Computed values

## cubic LuH2
DFT (LDA) results
compressional wave velocity vp: 4.38 km s⁻¹
transverse elastic wave velocity: 2.54 km s⁻¹
Debye temperature: 387 K
experiment: Debye temperature 361 K

## C14 ZrAl2 [P63/mmc]
BEEF-vdW results
a-axis lattice constant: 5.291 Å
c: 8.758 Å
experiment: a = 5.282, c = 8.748 Å (Zn2Mg type)

## β-CdP2 [P43212, No. 96]
HSEsol results
calculated band gap: 2.08 eV
experiment: band gap 2.02 eV (single crystal, 293 K)

## CoP2 [P21/c, No. 14]
LAK results
mean atomic volume: 13.4 A^3/atom

## γ-CsPbI3 [Pnma, No. 62]
DFT-HSE06 results
mean atomic volume: 49.4 A^3/atom
experiment: volume 47.46 Å³/atom (295 K, diffraction)

## Ce3Al [P63/mmc, No. 194]
HSE06+D3 results
spin magnetic moment of Ce: 1.18 μB

## Ag7PbP3S12 [P21/c, No. 14], on the r2SCAN structure
r2SCAN0 results
remark: it relaxed far from the starting structure
calculated band gap: 3.57 eV
experiment: Ag7PbP3S12 (monoclinic): band gap 2.09 eV

## ErAu2 [I4/mmm, No. 139]
MACE-MPA-0 (a learned potential that was trained on PBE), at its own relaxed structure and not DFT's results
E_f: -0.89 eV per atom